Calculated properties

Formula	Symmetry	Case	Theory	Remark	Ionization energy [eV]	experimental value
monoclinic Sn5ZnO6	Pm, monoclinic	two-dimensional structure, number of layers: 1	LDA	doubtful	5.23	-
chalcopyrite ZnGeP2	I-42d	(110) surface, 9.7 Å film	optB86b-vdW	-	5.48	-
rh-indium oxide	-	(0001) surface, 9.7 Å slab	PBE+D3(BJ)	-	6.52	In2O3 (Ia-3): ionisation energy = 8.15 eV
tetragonal LaSi2NbO8	I-4m2, tetragonal	(1 0 0) surface, 3.5 Å slab	WC	-	6.63	-
monoclinic In2GaSb2As	Cm, monoclinic	(0 1 0) surface, 4.5 Å slab	GGA-PBE	-	4.91	-
hexagonal silicon carbide	P-6m2, hexagonal	two-dimensional structure, 2 ML	rev-vdW-DF2	doubtful	4.93	SiC (phase not stated): ionisation energy = 6.46 eV (p-type; sum of electron affinity and band gap)
lanthanum lutetium oxide	-	film, in (11-20) orientation,, slab thickness of about 8 Å, indexed in the ordered cell, La atoms nearest the surface replaced with Y	PBE0@PBE	-	6.12	-
3R-tungsten disulfide	R3m, rhombohedral	two-dimensional structure, 4 ML	PBE+D3(BJ)	doubtful	4.93	WS2 (R3m): ionisation energy = 5.74 eV (film, 1 layer)
GeAsSe	-	two-dimensional structure	r2SCAN+rVV10	-	5.94	-
orthorhombic GaAlN2	Pmc2_1, orthorhombic	(0 1 0) surface, 16.5 Å slab	GGA-PBEsol	-	5.82	-
orthorhombic hafnium germanate	Cmmm, orthorhombic	(1 0 0) surface, 9.8 Å slab	optB86b-vdW	-	7.92	-
Mg3ZnO4	R-3m	(11-20) surface, 4.5 Å film	HSE	-	5.25	-
cerussite (PbCO3)	Pnma	(010) surface, 7.9 Å film	HSE06@PBE	-	8.11	-
tetragonal Sc4AlN5	I4/mmm, tetragonal	(1 1 0) surface, 8.9 Å slab	LDA	-	3.68	-
monoclinic Ge7C	Cm, monoclinic	(0 1 0) surface, 7.6 Å slab	GGA-PBEsol	-	4.62	-
hexagonal indium nitride	-	(10-10) surface, 15.5 Å slab	GGA-PBE	-	5.15	-
hexagonal-diamond Ge	P63/mmc	(0001) surface, 10.0 Å film, hydrogen-capped	rSCAN	-	4.57	-
fluorite cadmium fluoride	Fm-3m, cubic	(1 1 0) surface, 9.7 Å slab	GGA-PBE	-	7.32	CdF2 (Fm-3m): ionisation energy = 11.7 eV (photoemission threshold, Ar-sputtered and annealed surface, UPS)
monoclinic calcium metavanadate	C2/m, monoclinic	(0 1 0) surface, 5.5 Å slab	GGA-PBE	-	7.45	-
cubic cuprous oxide	Pn-3m, cubic	(1 1 1) surface, 5.0 Å slab	PBE+U	-	5.34	ionisation energy = 5.78 eV ((111) face, 90 K, 6 eV laser photoemission)
trigonal LaScTe3	P3m1, trigonal	two-dimensional structure, number of layers: 1	LDA	doubtful	5.24	-
orthorhombic ZrTi3N4Cl4	Cmm2, orthorhombic	two-dimensional structure, 2 ML	LDA	doubtful	6.77	-
Si3H	-	neutral H vacancy in a sheet, 32-atom simulation cell	HSE06@PBE	-	4.97	-
hexagonal PbHCl	P6_3/mmc, hexagonal	(11-20) surface, 3.9 Å slab	r²SCAN	-	5.10	-
trigonal MoSeTe	P3m1, trigonal	two-dimensional structure, 2 ML	PBE+D3(BJ)	doubtful	5.45	-
MgTe	P6422	(10-10) surface, 6.5 Å film	HSE06@PBE	-	5.76	-
cubic boron nitride	F-43m, cubic	(1 1 0) surface, 15.3 Å slab	r2SCAN+rVV10	-	6.95	-
pseudobrookite magnesium dititanate	-	(0 0 1) surface, 5.1 Å slab	GGA-PBE	-	6.01	-
Sr2MgWO6	I4/m	(100) surface, 5.6 Å film	GGA-PBEsol	-	4.95	-
Ga6Te3Se2S	-	two-dimensional structure	LDA	doubtful	5.63	-
rhombohedral In5P3As2	R3m, rhombohedral	(11-20) surface, 8.6 Å slab	PBEsol+D3(BJ)	-	5.03	-
Sc2TiSiO7	Cm	(010) surface, 8.8 Å film	GGA-PBEsol	-	6.27	-